Computed values

| crystal | space group | system | theory | remark | result | measured |
|---|---|---|---|---|---|---|
| La3Y3Bi3Te2Se | No. 8 | external pressure of 4 GPa | r2SCAN meta-GGA | - | a 7.654 Å; cell length b 13.20 Å; unit cell dimension c 7.598 Å; density 7.549 g/cm^3; mean nearest-neighbour (NN) spacing 3.025 Å; minimum distance from Te to its nearest neighbors 3.067 Å | - |
| HfZnCuAl | No. 216 | - | HISS | - | longitudinal wave velocity of the polycrystalline aggregate 4.563 km/s; speed of sound (shear waves, polycrystal) 2.260 km/s; elastic-constant Debye temperature T_D 303.2 K | - |
| ordered CsNa0.5Li0.5Te0.25Se0.75 | No. 42 | external pressure of 6 GPa | GLLB-SC | - | calculated bandgap 4.35 eV | - |
| Zn2Pb2BiAsSb2 | P1 | - | HSE06 hybrid DFT | - | average volume per atom 32.1 Å³ per atom | - |
| RbAg2AuS2 | No. 12 | (010)-plane biaxial strain: +1.6%, cell clamped out of plane | DD-RSH-CAM+SOC | - | calculated smallest valence-to-conduction band gap at the same k-point 3.740 eV | - |
| NaGaP2Se3S3 | No. 1 | - | rVV10 | - | lowest zone-center optical phonon frequency (negative if imaginary) 45.06 cm^-1 | - |
| Sr2CdBiSb | No. 36 | - | HSE06 hybrid DFT | without LO-TO splitting | highest optical phonon frequency at Γ 152 cm^-1 | - |
| ordered ZrTiSi0.75Ge0.25 | No. 107 | - | MS1 | doubtful: it includes the strain energy of another functional's geometry | heat of formation -0.75 eV atom⁻¹ | - |
| TaV4W | No. 216 | - | PET-OMat-S (machine-learned potential) | - | longitudinal wave velocity of the polycrystalline aggregate 5.425 km/s; speed of sound (shear waves, polycrystal) 2.702 km/s; elastic-constant Debye temperature T_D 368.4 K | - |
| kyawthuite (SbBiO4) | - | - | SevenNet-l3i5 (machine-learned potential) | - | average volume per atom 13.9 Å³ per atom | volume = 12.86 Å³/atom (293 K, diffraction) |
| KAg3SnSe4 | No. 215 | - | DD-r2SCANH | - | calculated smallest valence-to-conduction band gap at the same k-point 2.651 eV | - |
| PdO2F | C2221 | - | HSE06 hybrid DFT | - | calculated bandgap 0.00 eV | - |
| FrNbN2 | No. 227 | - | PET-MAD-S 1.6 (machine-learned potential) | - | average volume per atom 22.4 Å³ per atom | - |
| SrAl4S7 | No. 15 | -2% strain applied along the [010] axis | HSE06 hybrid DFT | - | calculated smallest valence-to-conduction band gap at the same k-point 3.893 eV | - |
| NbAg4 | No. 87 | (001)-plane biaxial strain: -3%, cell clamped out of plane | PET-OMAD-S (machine-learned potential) | - | E(ε) − E(0) 29.23 meV per atom; direction-averaged in-plane stress σ_ip (positive for tension) -10.34 GPa | - |
| BaZrAs2O8 | No. 147 | - | SevenNet-0 (machine-learned potential) | - | heat of formation -2.19 eV atom⁻¹ | - |